Calculated properties

alpha-NaFeO2-type HfSrN2 (space group R-3m, no. 166) by WC -> computed band-gap energy 0.20 eV
FeMn2Ge (space group Ama2, no. 40), -1.5% uniaxial strain along [001] by SevenNet-0 (machine-learned potential) -> cell volume per atom 11.8 Å³/atom
Ga3PAs2 (space group P3m1, no. 156), on the lattice of Al3PAs2 by PBE -> mh* (harmonic average over directions) 0.103 m_e
Ga3V (space group Pm-3n, no. 223) by SevenNet-l3i5 (machine-learned potential) (remark: not the ground state) -> cell volume per atom 15.9 Å³/atom
wurtzite boron phosphide (space group P63mc, no. 186) by LDA -> cell volume per atom 11.3 Å³/atom; vs observed: BP (F-43m): volume 11.77 Å³/atom (diffraction)
SnSr2S4 (space group Ama2, no. 40), +1.2% biaxial strain in the (010) plane by PBEsol -> longest S–neighbour distance in the first coordination sphere 2.431 Å, perpendicular strain ε⊥ along the (010) normal -0.955 %
AlCuCoTi (space group Pmmm, no. 47) by MACE-MPA-0 (machine-learned potential) -> B0 149 GPa
La2IrCuSb4 (space group P-4m2) by PET-OMat-S (machine-learned potential) (remark: without LO-TO splitting) -> highest phonon wavenumber at q = 0 (without LO–TO splitting) 178 cm-1